Calculated properties

At the r2SCAN+rVV10 level, Ag3AuS2 (C2/m) shows a V/N of 21.9 Å³/atom. Experimentally, Ag3AuS2 (P4132) has a volume of 19.13 Å³/atom (diffraction).
At the r2SCAN level, CaMgZnN2 (#156) shows a V/N of 12.6 Å³/atom.
According to r2SCAN+rVV10, Cs2LiLaI6 (P21/c) has a V/N of 43.8 Å³/atom.
According to r2SCAN+rVV10, ZnSb2 (P42/mnm) has a V/N of 33.8 Å³/atom.
At the HSE06 level, calcium metatantalate (CaTa2O6) (#162) shows a V/N of 13.4 Å³/atom. As measured, CaTa2O6 (Pnma) has a volume of 12.41 Å³/atom (diffraction).
According to r2SCAN+rVV10, Tl2SnO3 (#62) has a V/N of 20.8 Å³/atom.
According to HSE06, Mg4H7F (#8) has a V/N of 15.8 Å³/atom.
According to optB86b-vdW, Ge2TeI2 (#166) has a V/N of 32.0 Å³/atom.
According to r2SCAN, SnTaS2 (P63/mmc) has a V/N of 21.0 Å³/atom. In the lab, SnTaS2 (P63/mmc) shows a volume of 20.49 Å³/atom (diffraction).
According to optB86b-vdW, bismuth sulfochloride (BiSCl) (#62) has a V/N of 26.8 Å³/atom. As measured, BiSCl (Pnma) has a volume of 25.79 Å³/atom (diffraction).
According to r2SCAN, silver selenide (Ag2Se) (#57) has a V/N of 22.7 Å³/atom. In experiments on Ag2Se (P212121), the volume is 19.86 Å³/atom (290 K, diffraction).
At the r2SCAN+rVV10 level, ordered CsSn0.5Ge0.5Br3 (#8) shows a V/N of 36.8 Å³/atom.
At the r2SCAN level, NaTcO4 (Fd-3m) shows a V/N of 16.5 Å³/atom.
According to r2SCAN+rVV10, Rb2CaSnF6 (#225) has a V/N of 18.8 Å³/atom.
According to r2SCAN+rVV10, NaTlRe2O8 (R-3) has a V/N of 15.9 Å³/atom.
According to r2SCAN, MgMnB4 (Cmmm) has a V/N of 8.7 Å³/atom.
At the r2SCAN level, HfTi2B4 (#71) shows a V/N of 10.3 Å³/atom.
At the r2SCAN level, Zr3Cu3Sb4 (I-43d) shows a V/N of 19.8 Å³/atom.
At the r2SCAN+rVV10 level, K2BaNi2P2 (#12) shows a V/N of 23.5 Å³/atom.
According to r2SCAN+rVV10, CsTaB6O12 (R-3c) has a V/N of 11.7 Å³/atom.
According to r2SCAN+rVV10, gold(I) iodide (AuI) (#138) has a V/N of 31.9 Å³/atom. Experiment gives AuI (P42/ncm) a volume of 32.48 Å³/atom (diffraction).
At the r2SCAN+D4 level, TeIBr (#4) shows a V/N of 36.0 Å³/atom.
At the r2SCAN level, TiTaMo2 (Fm-3m) shows a V/N of 16.2 Å³/atom.
At the r2SCANh level, TaMoB2 (#38) shows a V/N of 10.7 Å³/atom.
At the r2SCAN level, KCu2S2 (P-3m1) shows a V/N of 19.2 Å³/atom.
At the r2SCAN+rVV10 level, ordered CsGeBr1.5Cl1.5 (#156) shows a V/N of 34.2 Å³/atom.
According to r2SCAN, BaAuGe3 (#107) has a V/N of 22.8 Å³/atom.
According to r2SCAN, PdPtBe (#123) has a V/N of 12.5 Å³/atom.
At the r2SCAN+rVV10 level, Rb2Zn10P3I13 (#8) shows a V/N of 32.8 Å³/atom.
At the rev-vdW-DF2 level, CdSb2Br2 (#164) (non-spin-polarized) shows a V/N of 32.2 Å³/atom.
According to r2SCAN+rVV10, HgZn2Se2Br2 (#115) has a V/N of 26.8 Å³/atom.
At the HSE06+D3 level, CsGe2Br5 (P21/m) shows a V/N of 33.0 Å³/atom.